Simulation summary

formula & symmetry & functional & valence of the f ion in the Hubbard-I limit & energy to transfer an electron from the valence band to the f shell (Hubbard-I) [eV] \\
\hline
monoclinic Na₃Tm₅Ag₂Te₁₀ & C2/m & the Hubbard-I limit (on PBEsol, with multiplets scaled to measurement) & 3 & 2.1 \\